Computed values

Calculations on TiTa2Ru (F-43m) (at 9 GPa) with DFT-PBEsol yield a N(E) within ~0.2 eV of EF of 0.960 states/eV per atom and a mean Fermi velocity ⟨vF⟩ of 4.696 10⁵ m/s.
Calculations on wurtzite CdTe ((11-20) in-plane biaxial strain of -0.75%) with DFT (LDA) yield a calculated energy gap of 0.44 eV. In experiments on CdTe (P63mc), the band gap is 1.47 eV (film, UV-Vis absorption).
With PET-MAD-S 1.6 (machine-learned potential), we obtain for ZnS (P3m1, #156) a frequency of the lowest Γ-point optical mode (negative values denote imaginary frequencies) of 27.33 cm⁻¹.
Calculations on PdCuAs (P4/nmm, #129) with DFT (LDA) yield a formation energy of -0.14 eV/atom.
With DFT-PBEsol, we obtain for Cd2Ba2As2O (I4/mmm, #139) (constrained to the Ba2Mg2As2O lattice) a N(E) within ~0.2 eV of EF of 0.049 states/eV per atom.
With DFT-PBEsol, we obtain for CaH4O2BrCl (Cm, #8) a density of 2.021 g/cm^3, an average nearest-neighbor distance of 1.406 angstrom, a length of lattice vector a of 9.400 angstrom, a b-axis length of 8.902 angstrom, a length of lattice vector c of 4.138 angstrom and a conventional unit cell angle β of 114.7 °.
With BEEF-vdW, we obtain for ordered ScTe0.5S0.5 (P63/mmc, #194) (remark: without LO-TO splitting) a maximum zone-center phonon frequency (no LO-TO splitting) of 326 cm⁻¹.
Calculations on Sc5LaN6 (P-3m1, #164) with DFT-r2SCAN (remark: doubtful: the gap is so narrow that the bands may be crossed or inverted) yield a calculated energy gap of 0.02 eV.
Calculations on PdPtHfMg (F-43m, #216) with DFT-PBEsol yield a bulk modulus B of 157 GPa.
With AM05, we obtain for CdMg3Te4 (Pmm2) an atomic volume of 34.5 Å3/atom.
With DFT-r2SCAN, we obtain for orthorhombic IrV a N(E) within ~0.2 eV of EF of 0.504 states/eV per atom and a mean Fermi velocity ⟨vF⟩ of 3.123 10⁵ m/s.
Calculations on Ba3FeBi2O9 (P-3m1) (+4.5% shear strain between [11-20] and [1-100]) with DFT-PBEsol (remark: without LO-TO splitting) yield a maximum zone-center phonon frequency (no LO-TO splitting) of 550 cm⁻¹.
Calculations on MoV2P3 (R32, #155) with DFT-r2SCAN yield an atomic volume of 13.7 Å3/atom.
With DFT-PBEsol, we obtain for MgCu4Tl (F-43m) a formation energy of -0.02 eV/atom.
Calculations on NbRb2CsSe3Te (Cm, #8) (+1% uniaxial strain parallel to [010]) with MS0 yield an atomic volume of 41.1 Å3/atom.
Calculations on FeRuHfSc (F-43m, #216) with rSCAN yield a N(E) within ~0.2 eV of EF of 0.671 states/eV per atom and a mean Fermi velocity ⟨vF⟩ of 4.555 10⁵ m/s.